DFT results

Formula & Space group & Case & Functional & Remark & Result & experiment \\
\hline
AgCuO2 & P63/mmc & - & r2SCAN & - & volumetric mass density 7.22 g/cm3; decomposition energy (negative if stable) -48 meV/atom; cohesion energy 3.62 eV/atom & - \\
NaInI2 & R-3m & - & r2SCAN & - & formation energy from the elements -0.98 eV/atom & - \\
Bi5Cu4S10 & C2/m & - & r2SCAN & - & volume 22.0 Å³/atom & volume 22.17 Å³/atom (diffraction) \\
Cu$_6$La$_2$Ba & P6/mmm & - & r2SCAN & - & volumetric mass density 6.77 g/cm3; cohesion energy 3.79 eV/atom; density of states at the Fermi energy 0.584 per eV per atom & - \\
CuZrGe$_2$ & P4/nmm & - & r2SCAN & - & volumetric mass density 7.55 g/cm3; decomposition energy (negative if stable) -14 meV/atom; cohesion energy 4.84 eV/atom; density of states at the Fermi energy 0.40 per eV per atom & - \\
In$_5$Hg$_5$As$_6$Se$_4$ & P$\bar{4}$m2 & (001) surface & PBE & - & WF 5.36 eV & - \\
K2Mg2(SO4)3 & P213 & - & r2SCAN & - & volumetric mass density 2.84 g/cm3; decomposition energy (negative if stable) -28 meV/atom; cohesion energy 4.63 eV/atom & density 2.829 g/cm³ (298 K) \\
Gd3Pt & Pnma & - & r2SCAN & - & formation energy from the elements -0.69 eV/atom & - \\
AlMoB MAB phase & - & (010) surface & r2SCAN+rVV10 & - & specific surface energy 2.19 J m-2 & - \\
CuLaAs$_2$ & P4/nmm & (102) surface & r2SCAN & on (102), nearest to As and La & dissociation barrier of adsorbed NH$_3$ (r2SCAN) 0.82 eV; r2SCAN transition-state energy for NH$_3$ dissociation -0.05 eV; r²SCAN co-adsorption energy of adjacent NH$_3$ fragments -0.99 eV & - \\
Cu$_{12}$La$_5$Ba$_2$ & R$\bar{3}$m & - & r2SCAN & - & volume 23.6 Å³/atom & - \\
GaAs doped to 10^17 cm⁻³ with beryllium, grown at 950 °C in 10^−1 bar of hydrogen with the anion chemical potential a fraction 0.4 of the way from the anion-poor to the anion-rich limit, and subsequently annealed at 550 °C & - & - & VASP (PBEsol with hybrid band edges) & in holes, at the solubility limit & log10 of the doping limit in cm⁻³ 20.06 & - \\